Simulation summary

cubic Cs3Bi in Fm-3m was studied in SevenNet-l3i5 (machine-learned potential), where its cell volume per atom equals 53.1 Å³ per atom.
cubic TiRu2Ag in Fm-3m was studied in DFT (PBE), where its cell volume per atom equals 15.1 Å³ per atom.
monoclinic ordered YSc0.5Al0.5N2 in P2/m was studied in PET-OMAD-S (machine-learned potential), where its cell volume per atom equals 12.1 Å³ per atom.
Within PET-OMat-S (machine-learned potential), tetragonal Ta2WRu in P4/mmm is found to have a cell volume per atom of 16.5 Å³ per atom.
BiVO4 in P4/nbm (-1% biaxial strain in the (001) plane) was studied in DFT (PBEsol), where its cell volume per atom equals 12.3 Å³ per atom. In experiments on unstrained BiVO4 (Pbcn), the volume is 13.51 Å³/atom (diffraction).
Within PET-OMAD-S (machine-learned potential), orthorhombic B2Al2N3P in Pmm2 is found to have a cell volume per atom of 9.5 Å³ per atom.
Within PET-OMAD-S (machine-learned potential), Sr3Ca3Au2Hg2 in Amm2 is found to have a cell volume per atom of 30.3 Å³ per atom.
3R-TaS2 was studied in DFT-LDA, where its cell volume per atom equals 18.0 Å³ per atom. Experimentally, TaS2 (Fmm2) has a volume of 35.06 Å³/atom (diffraction).
rhombohedral NiAgCu2 in R3m (ε_[0001] = +1%, uniaxial) was studied in DFT (PBE), where its cell volume per atom equals 13.3 Å³ per atom.
Within rigid-ion Morse (force field), cuprite (Cu2O) (+2.4% equibiaxial strain in (001)) is found to have a cell volume per atom of 12.9 Å³ per atom. Experiment gives unstrained Cu2O (Pn-3m) a volume of 12.97 Å³/atom (diffraction).
Within bond-order (force field), trigonal ordered Cd0.5Zn0.5Te in P3m1 (-2.4% equibiaxial strain in (0001)) is found to have a cell volume per atom of 29.8 Å³ per atom.
Within GFN1-xTB (tight binding), monoclinic ordered Sn0.375Ge0.625 in Pm is found to have a cell volume per atom of 27.2 Å³ per atom.